Simulation summary

| crystal | symmetry | system | functional | remark | result | measured |
|---|---|---|---|---|---|---|
| MnNiGaSn | F-43m | - | PET-OMat-S (machine-learned potential) | - | C11 55.92 GPa; C12 95.42 GPa; C44 6.86 GPa | - |
| cubic Ag2O | - | - | LDA+U | - | C11 103.9 GPa; C12 102.7 GPa; C44 -4.07 GPa | - |
| Pb2HgSeTe2 | P-3m1 | - | GGA-PBE | doubtful: the cell is unstable against strain in DFT | C11 51.98 GPa; C12 44.37 GPa; C13 33.60 GPa; C33 58.23 GPa; C44 -9.25 GPa | - |
| LiY3Pd2Hg2 | R-3m | - | PET-OMat-S (machine-learned potential) | - | C11 57.07 GPa; C12 57.21 GPa; C13 34.89 GPa; C33 34.03 GPa; C44 15.33 GPa | - |
| Cs2CuInI6 | Fm-3m | - | PET-MAD-S 1.6 (machine-learned potential) | - | C11 5.66 GPa; C12 33.06 GPa; C44 12.82 GPa | - |
| Sn2HgSeTe2 | P3m1 | - | PET-OMat-S (machine-learned potential) | - | C11 50.96 GPa; C12 39.06 GPa; C13 36.60 GPa; C33 55.88 GPa; C44 -5.76 GPa | - |
| Ga4AlNAs4 | R3m | - | SevenNet-0 (machine-learned potential) | - | C11 66.94 GPa; C12 93.52 GPa; C13 38.30 GPa; C33 106.7 GPa; C44 22.08 GPa | - |
| TiNbC2 | P6_3mc | - | PET-OMat-S (machine-learned potential) | - | C11 225.8 GPa; C12 287.2 GPa; C13 86.42 GPa; C33 309.4 GPa; C44 85.51 GPa | - |
| YPS4 | I-4 | on the lattice of InPS4 | GGA-PBE | - | C11 30.86 GPa; C12 16.99 GPa; C13 15.46 GPa; C33 9.01 GPa; C44 3.23 GPa | - |
| La2Y2Sc2O9 | P3m1 | - | GGA-PBE | doubtful: the cell is unstable against strain in DFT | C11 187.2 GPa; C12 155.7 GPa; C13 91.62 GPa; C33 153.1 GPa; C44 60.57 GPa | - |
| Na2SeO | P31m | - | SevenNet-0 (machine-learned potential) | - | C11 28.33 GPa; C12 20.35 GPa; C13 15.14 GPa; C33 65.49 GPa; C44 0.34 GPa | - |
| Ir2Pd2AlAs | P4mm | - | PET-MAD-S 1.6 (machine-learned potential) | - | C11 231.0 GPa; C12 114.9 GPa; C13 134.7 GPa; C33 307.9 GPa; C44 -5.66 GPa | - |
| Ag2FCl | P4/mmm | - | PET-MAD-S 1.6 (machine-learned potential) | - | C11 58.56 GPa; C12 56.78 GPa; C13 44.06 GPa; C33 109.1 GPa; C44 -1.46 GPa | - |
| ordered K0.5Li0.5TaO3 | R3 | - | SevenNet-0+D3(BJ) (machine-learned potential) | - | C11 172.9 GPa; C12 25.74 GPa; C13 53.84 GPa; C33 221.5 GPa; C44 3.90 GPa | - |
| beta-Ti | - | - | GGA-PBEsol | doubtful: the cell is unstable against strain in DFT | C11 100.9 GPa; C12 119.2 GPa; C44 39.49 GPa | - |
| rock salt CrN | Fm-3m | - | LDA | not the ground state | C11 615.3 GPa; C12 179.4 GPa; C44 69.66 GPa; Poisson's ratio (Voigt–Reuss–Hill average) 0.345; polycrystalline longitudinal sound velocity 8.335 km s⁻¹; aggregate shear-wave velocity V_S 4.055 km s⁻¹ | CrN (Fm-3m): C11 540 GPa (film, X-ray diffraction strain analysis of a polycrystalline coating), Poisson's ratio 0.22 (film) |